Computed values

| compound | space group | system | functional | result | lab value |
|---|---|---|---|---|---|
| 4H-gallium selenide | - | - | PBEsol+D3(BJ) | calculated width of the largest electronic gap close to E_F 0.824 eV; calculated gap between the highest occupied and lowest unoccupied levels 0.824 eV | GaSe (P63mc): band gap 3.5 eV (film, 1 layer, 77 K, scanning tunnelling spectroscopy) |
| BaZrSiO₅ | C2/c | K_Ba center, 1 of 4 replaced | HISS | calculated width of the largest electronic gap close to E_F 5.568 eV; calculated gap between the highest occupied and lowest unoccupied levels 0.000 eV; total spin moment m_s of the cell 1 μ_B; largest atomic spin magnetic moment 0.282 μ_B | - |